When GaBPAs (P3m1) (biaxially strained by -1.6% in the (0001) plane) is calculated with DFT (PBEsol), the atomic volume is 16.2 Å^3/atom.
When gallium aluminum antimonide (Ga3AlSb4) (P3m1) is calculated with PBEsol+D3, the atomic volume is 28.3 Å^3/atom.
When HoFe6Co6C6 (R-3m) is calculated with DFT (PBE), the atomic volume is 9.4 Å^3/atom.
We ran PET-OMat-S (machine-learned potential) on SnSi3C2Ge2 (Cm) (biaxially strained by +1% in the (001) plane) and found that its atomic volume is 17.0 Å^3/atom.
When alpha-cristobalite silica (P4_12_12) is calculated with DFT (PBE), the atomic volume is 15.4 Å^3/atom. Measurements on it find a volume of 14.11 Å³/atom (10 K, diffraction).
When the Ag-Cu-Al compound AgCuAl3 (Cm) (ε_[100] = +0.8%, uniaxial) is calculated with DFT (r2SCAN), the atomic volume is 15.2 Å^3/atom.
When sodium bismuth telluride (NaBiTe2) (P4/mmm) is calculated with AM05, the atomic volume is 31.2 Å^3/atom.
When tin zirconium germanide (SnZr3Ge4) (P-43m) is calculated with DFT (PBEsol), the atomic volume is 28.4 Å^3/atom.